With MACE-MPA-0+D3(BJ) (machine-learned potential), we obtain for Y$_2$ScInN$_4$ (P2/m, #10) (-1% (010) biaxial strain) a lowest zone-center optical phonon frequency (negative if imaginary) of 113.5 cm^-1.
Calculations on Pb$_2$HfSnO$_6$ (P4/m, #83) ((001) in-plane biaxial strain of -2.25%, no out-of-plane cell relaxation) with GGA-PBEsol yield a total energy per atom referenced to zero strain of 17.45 meV per atom and an average in-plane stress (σ$_{xx}$ + σ$_{yy}$)/2 (tensile > 0) of -9.347 GPa.
Calculations on Pr$_2$CuO$_4$ (I4/mmm, #139) ([100] axis strained uniaxially by -2%) with GGA-PBEsol yield a mean atomic volume of 12.7 A^3/atom. As measured, unstrained Pr2CuO4 (I4/mmm) has a volume of 13.69 Å³/atom (diffraction).
With GGA-PBE, we obtain for MgCdTe$_2$ (P3m1, #156) a mean atomic volume of 35.4 A^3/atom.